First-principles data

With DFT-PBEsol, we obtain for PtIrMo$_{4}$Nb$_{2}$ (Pm) (+1.6% [010] uniaxial strain) a density of states within about 0.2 eV of the Fermi level of 1.137 states/eV per atom.
Calculations on beta-tetraphosphorus pentasulfide (+1.8% [100]/[010] shear strain) with r2SCAN+D3(BJ) (remark: doubtful) yield a hole mass (harmonic mean over directions) of 1.489 m_e.
Calculations on SnZnCdO$_{4}$ (Pmma) with DFT-PBE yield a bulk modulus of 130 GPa.
With DFT-r2SCAN, we obtain for MnNa$_{2}$Ge$_{2}$O$_{6}$ (Fdd2) a largest spin moment on one atom of 4.480 μB.
With DFT-PBEsol, we obtain for Ge$_{2}$Si$_{2}$C (R3m) (-3% (0001) biaxial strain, out-of-plane dimension fixed) (remark: doubtful) an energy relative to the unstrained cell of 20.85 meV/atom.
Calculations on Pb3Zn3TeS2Se3 (P31m) (on the lattice of Hg3Zn3TeS2Se3) with GLLB-SC yield a theoretical band gap of 1.31 eV.
With DFT-PBEsol, we obtain for SnSeO$_{4}$ (Pnma) (remark: without LO-TO splitting) a highest zone-center phonon frequency of 883 cm-1.
Calculations on Sn$_{6}$Cu$_{5}$Au (P$\bar{3}$m1) (+0.75% [0001] uniaxial strain) with AM05 yield a density of states within about 0.4 eV of the Fermi level of 0.320 states/eV per atom, an energy relative to the unstrained cell of 0.486 meV/atom and a uniaxial stress, positive in tension of 1.033 GPa.
With DFT-r2SCAN, we obtain for SnVSe$_{4}$ (P2/m) (-3% [010] uniaxial strain) a net magnetic moment of 0.00 μB/atom.
With DFT-PBEsol, we obtain for PdTe2 (P-3m1) (+3.6% biaxial strain in the (0001) plane, other dimensions held) a density of states within about 0.2 eV of the Fermi level of 0.480 states/eV per atom, a mean Fermi velocity of 6.181 10⁵ m/s, an energy relative to the unstrained cell of 31.89 meV/atom and a mean in-plane stress, positive in tension of 5.520 GPa.
With DFT (LDA), we obtain for 2H-gallium phosphide a bulk modulus of 90 GPa. Experiment gives GaP (zincblende, F-43m) a bulk modulus of 88.7 GPa.
With DFT-PBE, we obtain for β-silicon nitride a volume of 10.6 Å³/atom. Experimentally, it has a volume of 10.40 Å³/atom (295 K, diffraction).
Calculations on Cd3HgSTe3 (Pm) with DFT-PBEsol yield a formation energy of -0.34 eV/atom.
With DFT-PBE, we obtain for a sheet of MoS2 (+2.4% biaxial strain in its plane) a theoretical band gap of 1.13 eV.
Calculations on HfSiO$_{4}$ (hafnium silicate) (Cmmm) with DFT (LDA) yield a hole mass (harmonic mean over directions) of 1.582 m_e.
With DFT-PBE, we obtain for SnZnLi$_{2}$S$_{4}$ (Pmn2$_{1}$) a volume of 21.9 Å³/atom.
Calculations on VAuO$_{2}$ (R$\bar{3}$m) (ferromagnetic order) with PBE+D3(BJ) yield a net magnetic moment of 0.25 μB/atom.
Calculations on TiTaHfSi$_{6}$ (P2) with PBE+rVV10L yield a density of states within about 0.2 eV of the Fermi level of 0.281 states/eV per atom.
With PET-OMAD-S+D3(BJ) (machine-learned potential), we obtain for InBNP (P3m1) (at 5 GPa) a lowest optical phonon at the zone centre (negative if imaginary) of 115.3 cm⁻¹.
With CHGNet 0.3.0 (machine-learned potential), we obtain for Ag$_{3}$Pt (Pm$\bar{3}$m) a lowest optical phonon at the zone centre (negative if imaginary) of 86.36 cm⁻¹.
With optB88-vdW, we obtain for NaF (sodium fluoride) (F$\bar{4}$3m) an energy relative to the rocksalt structure of 135.8 meV/atom.
With DFT-PBEsol, we obtain for Cr2VWMn4 (R-3m) a volume of 11.5 Å³/atom.
Calculations on TlAg$_{2}$Se$_{2}$ (I4/mmm) with TPSS yield a density of states within about 0.2 eV of the Fermi level of 0.700 states/eV per atom.
Calculations on GdLaPd4 (F-43m) with DFT (LDA) yield a largest spin moment on one atom of 6.858 μB.
Calculations on As2S3 (C2/m) with SevenNet-l3i5+D3(BJ) (machine-learned potential) (remark: without LO-TO splitting) yield a highest zone-center phonon frequency of 360 cm-1.
With DFT (LDA), we obtain for rock-salt titanium monoboride a density of states within about 0.2 eV of the Fermi level of 0.616 states/eV per atom and a mean Fermi velocity of 5.640 10⁵ m/s.
Calculations on Ru$_{2}$PS$_{2}$Br (P2$_{1}$) (+2.25% (001) biaxial strain, out-of-plane dimension fixed) with DFT (LDA) yield a mean in-plane stress, positive in tension of 8.515 GPa.
Calculations on TiC (titanium carbide) (P6$_{3}$/mmc) with DFT (LDA) (remark: doubtful: it includes the strain energy of another functional's geometry) yield a formation energy of -0.62 eV/atom. In the lab, TiC (Fm-3m) shows a formation enthalpy of -186 kJ/mol (298 K, calorimetry).
With Stillinger-Weber (force field), we obtain for Zn$_{5}$CdS$_{3}$Se$_{3}$ (P3m1) an elastic constant C44 of 33.90 GPa.
Calculations on ZrCoN$_{2}$Cl (F222) with SevenNet-l3i5 (machine-learned potential) (remark: doubtful) yield a volume of 15.3 Å³/atom.
With MS2, we obtain for FeSrCO$_{2}$ (P4/mmm) (AFM stacking of FM (100) layers) a density of states within about 0.4 eV of the Fermi level of 0.335 states/eV per atom and a largest spin moment on one atom of 2.166 μB.
With revPBE, we obtain for BaRu2P2 (I4/mmm) a volume of 20.5 Å³/atom.